Calculated properties

Compound; Symmetry; System; expt.; Functional; Remark; Result
Ti₂PbSrO₆; No. 25; -1.5% biaxial strain in the (010) plane; -; PBE; doubtful; me* 0.64 m0
MgHgSeTe; No. 25; on the lattice of HgCdSeTe; -; PET-OMAD-S (machine-learned potential); -; lowest q = 0 optical phonon frequency ν_opt (minus sign if imaginary) 25.18 cm⁻¹
ZnMgSe₂; No. 8; -; -; PBE; -; volume 25.7 Å³ per atom
wurtzite ZnS; P63mc; started as wurtzite; band gap 3.91 eV (2H, 2 K, gap at Gamma); PW91+U; -; computed band gap Eg 2.67 eV
GaMn₂Ca₂; No. 15; -; -; PBE; -; "unit-cell parameter a 9.810 angstrom; cell parameter along the b axis 6.004 angstrom; c 7.952 angstrom; conventional unit cell angle β 103.1 °"
MnNaH₃; No. 221; -; -; LDA (VWN); not the ground state; magnetic moment per atom 0.00 μB/atom
Zn₅S₃Se₂; No. 160; at 1 GPa; -; PBEsol; -; me* 0.14 m0
AlGaP₂; No. 160; -0.75% biaxial strain in the (11-20) plane; -; GFN1-xTB (tight binding); -; volume 21.7 Å³ per atom
AlSiGeTaO8; I-4m2; -0.5% biaxial strain in the (001) plane; -; LDA; doubtful; hole effective mass mh* harmonically averaged over directions 1.389 m0
PdIrSi₂; No. 31; -; -; SevenNet-0 (machine-learned potential); doubtful: it relaxed to a cell whose proportions differ from the given one's by over 8%; bulk modulus K 143 GPa
ZrCd3; Pm-3m; -; -; PET-MAD-S 1.6 (machine-learned potential); -; ΔEf -0.14 eV/atom
InNiAuMn; No. 216; -; -; vdW-DF; -; "near-Fermi-level density of states (DOS, window half-width ≈ 0.2 eV) 0.570 states/eV per atom; average Fermi velocity 5.751 10⁵ m/s; spin polarization near the Fermi level -31.26 %; largest local magnetic moment (spin contribution) 3.695 μ_B"
WGeSi; No. 107; -; -; PBE; -; near-Fermi-level density of states (DOS, window half-width ≈ 0.2 eV) 0.177 states/eV per atom
TiS₂; No. 164; +2% biaxial strain in the (0001) plane; -; LDA; doubtful; near-Fermi-level density of states (DOS, window half-width ≈ 0.2 eV) 0.179 states/eV per atom
polar orthorhombic HfO₂; No. 29; -; HfO2 (phase not stated): formation enthalpy -271 kcal/mol (298 K); LDA; doubtful: it includes the strain energy of another functional's geometry; ΔEf -3.87 eV/atom
AlSc₄N₅; No. 166; -2.4% biaxial strain in the (0001) plane; -; PET-OMAD-S (machine-learned potential); -; volume 10.2 Å³ per atom
SnGe3Si2N8; Pm; +1.6% biaxial strain in the (001) plane; -; LDA; -; computed band gap Eg 2.17 eV
Si2C3; I-4m2; -; -; HSE06; -; computed lowest direct bandgap 2.559 eV
zinc-blende GaP; F-43m; -; volume 20.24 Å³/atom (diffraction); PET-OMat-S (machine-learned potential); -; volume 20.9 Å³ per atom
Ta₂SbAsO₁₀; No. 6; at 10 GPa; -; PBE; -; "unit-cell parameter a 3.799 angstrom; cell parameter along the b axis 3.736 angstrom; c 12.70 angstrom; ρ 6.619 g/cm3; mean distance to the closest neighbouring atom 1.860 angstrom"
PdPtCo₂Si₄; No. 6; -; -; PET-OMat-S (machine-learned potential); -; bulk modulus K 173 GPa
In; No. 194; started as P63/mmc; -; LDA; doubtful; "near-Fermi-level density of states (DOS, window half-width ≈ 0.2 eV) 0.439 states/eV per atom; average Fermi velocity 10.72 10⁵ m/s"
TaSi₇C₈; No. 160; -; -; PET-OMat-S (machine-learned potential); -; ΔEf -0.17 eV/atom
rutile TiO₂; -; -; C33 484 GPa (rutile, single crystal, 293 K), C44 125 GPa (rutile, single crystal, 293 K), Poisson's ratio 0.28 (296 K, purity 99.6%, sample density 4.01 g/cm3), longitudinal speed of sound 9.27 km/s (rutile, polycrystal), transverse speed of sound 5.14 km/s (rutile, polycrystal), Debye temperature 760 K (rutile); PBE; -; "c33 472.1 GPa; c44 114.9 GPa; νH 0.276; polycrystalline longitudinal sound velocity 9.231 km s⁻¹; transverse elastic wave velocity in the polycrystal 5.132 km s⁻¹; Debye temperature derived from elastic moduli 772.7 K"
SnSi₃Ge₄; No. 38; -3% biaxial strain in the (001) plane; -; GFN1-xTB (tight binding); -; volume 23.4 Å³ per atom
InTe; P63/mmc; -; InTe (I4/mcm): formation enthalpy -17.2 kcal/mol (298 K); PBE+D3(BJ); -; ΔEf -0.28 eV/atom
tetra-auricupride (CuAu); -; +2% biaxial strain in the (001) plane, other dimensions held; -; PET-OMat-S (machine-learned potential); -; "elastic strain energy 9.827 meV per atom; mean biaxial stress (tension positive) 5.018 GPa"
BeCd₄Mg₂Se₇; No. 160; -; -; PBEsol; -; volume 26.0 Å³ per atom
Ti₂ZrPb₃O₉; No. 65; -; -; LDA; -; me* 0.65 m0
NiSiAs; F-43m; -; -; MACE-MPA-0 (machine-learned potential); -; volume 15.4 Å³ per atom
Sn₄Cu₂AuCo; No. 10; -1% biaxial strain in the (001) plane; -; PBEsol; -; volume 18.6 Å³ per atom
Ga5NP3As; Imm2; -; -; GFN1-xTB (tight binding); without LO-TO splitting; highest-frequency Γ mode without LO–TO splitting 379 cm⁻¹